Simulation summary

beta-Zn2V2O7 (C2/m) was studied in PBE, where its cell volume per atom equals 13.1 Å³ per atom. Experiment gives it a volume of 12.71 Å³/atom (diffraction).
orthorhombic B6CeFeW (Imm2) was studied in r2SCAN, where its cell volume per atom equals 9.8 Å³ per atom.